Computed values

Al₄PAs₃ (space group Pmm2, orthorhombic) by PET-MAD-S 1.6+D3(BJ) (machine-learned potential) → E_form -0.62 eV/atom
Li2BiGaO4 (space group P-3m1) by r²SCAN → ρ 5.412 g cm⁻³, average nearest-neighbour interatomic distance 1.886 Å, length of lattice vector a 3.278 Å, c lattice constant 11.75 Å, average Li-site bond length (2 nearest neighbors) 1.774 Å
intermetallic AgCuAl₃ (space group P3m1, trigonal) by GGA-PBEsol → average volume per atom 16.0 Å3/atom
Hf₂NbTiO₈ (hafnium niobium titanium oxide) (space group P4̄m2, tetragonal) by MACE-MPA-0 (machine-learned potential) → E_form -3.22 eV/atom
Li₂ZrWO₆ (lithium zirconium tungsten oxide) (space group R3, rhombohedral), -0.5% (0001) biaxial strain by MACE-MPA-0 (machine-learned potential) → total energy per atom referenced to zero strain 0.384 meV/atom, mean biaxial stress (tension positive) -1.075 GPa
GeSn₂N₄ (space group P2₁/m, monoclinic), +1% (001) biaxial strain by GGA-PBE → average volume per atom 15.8 Å3/atom
InGa₃Se₄ (indium gallium selenide) (space group P3m1, trigonal), lattice parameters set to InGa₃S₄ values by DFT-LDA → calculated electronic band gap 0.73 eV
B20 OsSi by GGA-PBE → average volume per atom 13.7 Å3/atom [observed: volume 13.22 Å³/atom (diffraction)]
PtCuAlAs (space group Pmn21) by GGA-PBE → ρ 9.389 g cm⁻³, average nearest-neighbour interatomic distance 2.478 Å, length of lattice vector a 3.650 Å, unit cell dimension b 6.052 Å, c lattice constant 5.774 Å, average Cu-site bond length (10 nearest neighbors) 2.737 Å
langasite-type Ba₃Ga₃Si₂NbO₁₄, under +1.8% shear between [11̄00] and [0001] by GGA-PBEsol → total energy per atom referenced to zero strain 0.784 meV/atom, shear stress component 0.983 GPa
AuScO₂ (gold scandium oxide) (space group P6₃/mmc, hexagonal) by PET-OMat-S (machine-learned potential) → average volume per atom 14.2 Å3/atom
zircon-type LuVO4 (space group I41/amd) by r²SCAN+rVV10 → calculated electronic band gap 3.29 eV [observed: band gap 3.8 eV (single crystal)]